Calculated properties

crystal, symmetry, system, functional, remark, result, lab value
trigonal TiSn3SSe7, "P3m1, #156", -, r²SCAN+D3(BJ), -, ΔH_f -0.65 eV atom⁻¹, -
ThTlInF6, P-6, +3% biaxial strain in the (0001) plane, r2SCAN meta-GGA, without LO-TO splitting, ω_max(Γ) 429 cm-1, -
orthorhombic YBi3O4Se2, "Amm2, #38", "(001) biaxial strain, ε = +0.5%", HSE12s, -, computed direct band gap 2.578 eV, -
La4Se3O4, Amm2, -, HSE06 hybrid DFT, -, computed direct band gap 2.105 eV, "optical gap 1.9 eV (roughly, at an unstated temperature, by diffuse reflectance)"
tetragonal CaAuMgSi2, "I-4m2, #119", -, PET-MAD-S 1.6 (machine-learned potential), -, ΔH_f -0.50 eV atom⁻¹, -
cubic TiRuRhSn, "F-43m, #216", -, HSE06 hybrid DFT, -, computed bandgap energy 0.00 eV, -
tetragonal BaMg2As2, "I4/mmm, #139", -, DFT (PBEsol), without LO-TO splitting, ω_max(Γ) 303 cm-1, -
tetragonal BaRu2GeP, "I4mm, #107", -, DFT (PBEsol), without LO-TO splitting, ω_max(Γ) 380 cm-1, -
hexagonal CaAg3Si2, "P6/mmm, #191", -, DFT (PBEsol), -, ab-plane ρ × λ 12.06 10⁻¹⁶ Ω m²; c-axis resistivity–mean free path product 12.02 10⁻¹⁶ Ω m²; ν (Hill average) 0.341; longitudinal sound speed in the polycrystalline material 4.486 km/s; polycrystalline transverse sound velocity 2.204 km/s; Θ_D (elastic) 277.6 K, -
rock-salt cadmium(II) sulfide, "Fm-3m, #225", uniaxial strain ε = -1% along [111], r2SCAN meta-GGA, -, strain energy 0.737 meV/atom; axial stress under uniaxial loading (tensile positive) -0.957 GPa, -
L10 MnNi, "P4/mmm, #123", -, MS2, -, D(E) averaged from about 0.2 eV below to about 0.2 eV above E_F 0.455 states/eV per atom; mean Fermi velocity ⟨v_F⟩ 4.765 10⁵ m/s; spin polarisation of the electronic states near the Fermi level -25.65 %; largest on-site spin moment 3.761 μB, -
L12 VPd3, -, "(111) biaxial strain, ε = +2.4%", MEAM (force field), not the ground state, frequency of the lowest Γ-point optical mode (negative values denote imaginary frequencies) 126.9 cm-1, -